PET-OMat-S (machine-learned potential) run on intermetallic Cr₅W₄ (space group P3̄m1) (remark: without LO-TO splitting) finished: top zone-centre optical mode = 297 cm⁻¹
PET-OMat-S (machine-learned potential) run on Au2CoGeS4 (space group Pmn21) (remark: not the ground state; doubtful: it relaxed to a cell whose proportions differ from the given one's by over 8%; without LO-TO splitting) finished: top zone-centre optical mode = 352 cm⁻¹
DFT (PBEsol) run on Pt4In3Ga (space group I4/mmm) (remark: without LO-TO splitting) finished: top zone-centre optical mode = 186 cm⁻¹
rVV10 run on AsBGaN (space group Cmm2) (remark: without LO-TO splitting) finished: top zone-centre optical mode = 1168 cm⁻¹
DFT (PBEsol) run on LiInTe₂ (lithium indium telluride) (space group I4̄2d), in the LiGaTe₂ lattice (remark: without LO-TO splitting) finished: top zone-centre optical mode = 388 cm⁻¹
N12 run on BeZn3S3Se (space group Cm) (remark: without LO-TO splitting) finished: top zone-centre optical mode = 546 cm⁻¹
PET-OMat-S (machine-learned potential) run on lanthanum yttrium bismuth telluride La₂YBiTe₂ (space group Imm2) (remark: without LO-TO splitting) finished: top zone-centre optical mode = 147 cm⁻¹
PET-OMat-S (machine-learned potential) run on Ta3NbN4 (space group Imm2) (remark: without LO-TO splitting) finished: top zone-centre optical mode = 619 cm⁻¹
PET-OMat-S (machine-learned potential) run on intermetallic Hf₂FeMg (space group P4/mmm) (remark: without LO-TO splitting) finished: top zone-centre optical mode = 207 cm⁻¹
MACE-MPA-0 (machine-learned potential) run on CSc₂SiY (space group P4/mmm) (remark: without LO-TO splitting) finished: top zone-centre optical mode = 410 cm⁻¹
HSE06+D3(BJ) run on C2H6N10O2 (space group P-1), at 6 GPa (remark: without LO-TO splitting) finished: top zone-centre optical mode = 3204 cm⁻¹
SevenNet-0 (machine-learned potential) run on YTaO4 (space group P-4m2) (remark: without LO-TO splitting) finished: top zone-centre optical mode = 673 cm⁻¹ [experiment: YTaO4 (C2/c): highest zone-centre phonon = 825 cm⁻¹ (powder, Raman at room temperature)]
PET-MAD-S 1.6 (machine-learned potential) run on CdScAlSe2Te2 (space group C2) (remark: without LO-TO splitting) finished: top zone-centre optical mode = 340 cm⁻¹
DFT (PBEsol) run on AgBGe₄N₄ (space group P4̄3m) (remark: without LO-TO splitting) finished: top zone-centre optical mode = 1040 cm⁻¹
PET-OMat-S (machine-learned potential) run on TiIrCuAl5 (space group P3m1) (remark: without LO-TO splitting) finished: top zone-centre optical mode = 389 cm⁻¹
DFT (PBEsol) run on titanium cobalt oxide Ti₄CoO₈ (space group C2/m) (remark: without LO-TO splitting) finished: top zone-centre optical mode = 586 cm⁻¹
MACE-MPA-0 (machine-learned potential) run on intermetallic W₂RuPt (space group Pmmm) (remark: without LO-TO splitting) finished: top zone-centre optical mode = 192 cm⁻¹
MACE-MPA-0 (machine-learned potential) run on copper niobium oxide Cu₂Nb₂O₇ (space group C2/m) (remark: without LO-TO splitting) finished: top zone-centre optical mode = 856 cm⁻¹
rVV10 run on C8H8N2O2 (space group C2/c), at 4.5 GPa (remark: without LO-TO splitting) finished: top zone-centre optical mode = 3167 cm⁻¹
PET-OMat-S (machine-learned potential) run on intermetallic LaAu₄Cd₃ (space group P4/mmm) (remark: without LO-TO splitting) finished: top zone-centre optical mode = 180 cm⁻¹
SevenNet-0 (machine-learned potential) run on intermetallic Ni₄CuSn (space group C2/m) (remark: without LO-TO splitting) finished: top zone-centre optical mode = 233 cm⁻¹
HSE06 hybrid DFT run on KNi2Te2 (space group I4/mmm) (remark: doubtful: it relaxed to a cell whose proportions differ from the given one's by over 8%; without LO-TO splitting) finished: top zone-centre optical mode = 206 cm⁻¹
MACE-MPA-0 (machine-learned potential) run on intermetallic Ti₃Co₁₃ (space group P6̄m2) (remark: without LO-TO splitting) finished: top zone-centre optical mode = 280 cm⁻¹
SevenNet-0 (machine-learned potential) run on barium platinum oxide Ba₆Pt₅O₁₅ (space group R32) (remark: without LO-TO splitting) finished: top zone-centre optical mode = 573 cm⁻¹
MACE-MPA-0 (machine-learned potential) run on Cd₃Se₅Sn₃Te (space group P3m1) (remark: without LO-TO splitting) finished: top zone-centre optical mode = 146 cm⁻¹
PET-OMat-S+D3(BJ) (machine-learned potential) run on Xe (space group P63/mmc), at 1.5 GPa (remark: without LO-TO splitting) finished: top zone-centre optical mode = 56 cm⁻¹
HSE06 hybrid DFT run on IrPd (space group I41/amd) (remark: without LO-TO splitting) finished: top zone-centre optical mode = 245 cm⁻¹
PET-OMat-S (machine-learned potential) run on CCr₂P₄Ti₂Zr (space group Imm2) (remark: without LO-TO splitting) finished: top zone-centre optical mode = 547 cm⁻¹
r2SCAN+D3(BJ) run on C₂₈H₁₈N₂O₂ (space group P2₁/c), pressure: 6 GPa (remark: without LO-TO splitting) finished: top zone-centre optical mode = 3509 cm⁻¹ [experiment: C28H18N2O2 (P21/c) at ambient pressure: highest zone-centre phonon = 3376 cm⁻¹ (powder, infrared absorption in KBr)]
PET-OMAD-S+D3(BJ) (machine-learned potential) run on TaNb2VN4 (space group Pmm2), +3% biaxial strain in the (001) plane (remark: without LO-TO splitting) finished: top zone-centre optical mode = 619 cm⁻¹
DFT (PBEsol) run on Ba5Mg (space group P4/mmm) (remark: without LO-TO splitting) finished: top zone-centre optical mode = 160 cm⁻¹
PET-OMat-S (machine-learned potential) run on silver aluminum bismuth selenide AgAl₃Bi₂Se₂ (space group P4̄m2) (remark: without LO-TO splitting) finished: top zone-centre optical mode = 315 cm⁻¹